Computed values

According to DFT-PBEsol, Zr₃Si₃P₈ (P-6, hexagonal) (at 15 gigapascals) has a mean atomic volume of 16.0 Å3/atom. According to PET-OMat-S+D3(BJ) (machine-learned potential), LuVS₄ (I4₁/amd, tetragonal) (uniaxial [110] strain of -3%) has a mean atomic volume of 22.4 Å3/atom. At the PBE+D3(BJ) level, WMoSe2Te2 (P3m1) shows a mean atomic volume of 21.9 Å3/atom. According to DFT-PBEsol, YScAlN₃ (I4mm, tetragonal) has a mean atomic volume of 11.7 Å3/atom. According to DFT-PBE, KNaSbNbO₆ (Pmmm, orthorhombic) has a mean atomic volume of 12.7 Å3/atom. At the DFT-PBE level, rock-salt ScSb (Fm-3m, cubic) shows a mean atomic volume of 25.5 Å3/atom. Experimentally, ScSb (Fm-3m) has a volume of 24.87 Å³/atom (diffraction). At the optB88-vdW level, 2H-WTe₂ shows a mean atomic volume of 27.3 Å3/atom. At the PET-MAD-S 1.6 (machine-learned potential) level, ordered In₀.₂₅Ga₀.₇₅As₀.₅Sb₀.₅ (P3m1, trigonal) (under biaxial strain of +0.8% in the (0001) plane) shows a mean atomic volume of 27.6 Å3/atom. At the DFT-PBEsol level, RuCo₃GeSi₃ (R3, rhombohedral) (under biaxial strain of -1.5% in the (0001) plane) shows a mean atomic volume of 11.3 Å3/atom. At the PET-OMat-S (machine-learned potential) level, ordered HgTe₀.₂₅Se₀.₇₅ (P-43m, cubic) (under biaxial strain of +1% in the (001) plane) shows a mean atomic volume of 32.5 Å3/atom. According to PET-MAD-S 1.6 (machine-learned potential), RbOs₂O₆ (Fd-3m, cubic) (uniaxial [001] strain of +3%) has a mean atomic volume of 14.5 Å3/atom. Experimentally, unstrained RbOs2O6 (Fd-3m) has a volume of 14.37 Å³/atom (300 K, diffraction). At the DFT-r2SCAN level, Cu₂SnBi (P-6m2, hexagonal) shows a mean atomic volume of 20.1 Å3/atom. At the rev-vdW-DF2 level, BAs (P6₃/mmc, hexagonal) (under biaxial strain of +0.5% in the (0001) plane) shows a mean atomic volume of 18.4 Å3/atom. In experiments on unstrained BAs (F-43m), the volume is 13.63 Å³/atom (diffraction). At the DFT-PBEsol level, PbSrFeBiO₆ (F-43m, cubic) (at 9 gigapascals) (remark: not the ground state) shows a mean atomic volume of 12.6 Å3/atom. According to DFT-r2SCAN, InGa2Sb3 (P3m1) (at 1.5 GPa) has a mean atomic volume of 30.1 Å3/atom. At the PET-MAD-S 1.6 (machine-learned potential) level, wurtzite ZnO (P63mc) shows a mean atomic volume of 11.8 Å3/atom. As measured, it has a volume of 11.80 Å³/atom (diffraction). According to PET-OMAD-S (machine-learned potential), PtS2 (Pa-3) has a mean atomic volume of 16.3 Å3/atom. As measured, PtS2 (P-3m1) has a volume of 18.26 Å³/atom (diffraction). At the MACE-MPA-0+D3(BJ) (machine-learned potential) level, perovskite KTaO₃ (uniaxial [110] strain of +3%) shows a mean atomic volume of 13.1 Å3/atom. Experiment gives unstrained KTaO3 (Pm-3m) a volume of 12.69 Å³/atom (298 K, diffraction). At the DFT-PBEsol level, Ta₃VC₄ (P2₁/m, monoclinic) (under biaxial strain of +2% in the (001) plane) shows a mean atomic volume of 10.8 Å3/atom. According to DFT-PBE, Au has a mean atomic volume of 18.2 Å3/atom. Experimentally, Au (Fm-3m) has a volume of 16.88 Å³/atom (293 K, diffraction). According to WC, face-centered cubic Co (uniaxial [111] strain of +1%) has a mean atomic volume of 10.5 Å3/atom. In the lab, unstrained Co (Fm-3m) shows a volume of 11.17 Å³/atom (diffraction). According to MACE-MPA-0 (machine-learned potential), Fe₂NiPtB₄ (Pm, monoclinic) has a mean atomic volume of 8.7 Å3/atom. At the DFT-PBE level, VCo₂Ge (Fm-3m, cubic) shows a mean atomic volume of 12.1 Å3/atom. According to DFT-PBEsol, IrCu₃ (I4/mmm, tetragonal) has a mean atomic volume of 12.2 Å3/atom.